First-principles data

| compound | space group | functional | volume [Å³ per atom] | observed |
|---|---|---|---|---|
| Ti2VTe6 | C2/m | r²SCAN+rVV10 | 26.8 | - |
| Cu1 Ni1 Pt4 | P4/mmm | r²SCAN | 14.0 | - |
| Co1 Cr1 Ir3 | P-1 | r²SCAN | 13.3 | - |
| Dion–Jacobson RbCa2Nb3O10 | - | r²SCAN | 14.4 | volume = 13.88 Å³/atom (298 K, diffraction) |
| RbIn5I6 | C2/m | r²SCAN+rVV10 | 42.1 | - |
| Mg1 Ru5 Si4 | P4/mmm | r²SCAN | 12.8 | - |
| Al6 Co1 Ru5 | Immm | r²SCAN | 13.0 | - |
| Hf1 Ni1 S3 Sn1 | Cmcm | r²SCAN+rVV10 | 19.4 | - |
| Ru1 Sn1 Zr1 | P4/nmm | r²SCAN | 20.4 | - |
| Ge2 P1 Pd8 | C2/m | r²SCAN | 14.9 | - |
| Li4NBr | R-3m | r²SCAN | 13.6 | - |
| Al2 Cs1 I8 Rb1 | R-3 | r²SCAN+rVV10 | 45.4 | - |
| Ca3 Pd5 Zn6 | Pmmn | r²SCAN | 18.0 | - |
| Al1 In5 Sc6 | Cmmm | r²SCAN | 21.8 | - |
| Cr1 Mn2 | P-3m1 | r²SCAN | 14.6 | - |
| Ag1 Br6 Mg2 Na1 | C2/c | r²SCAN+rVV10 | 29.1 | - |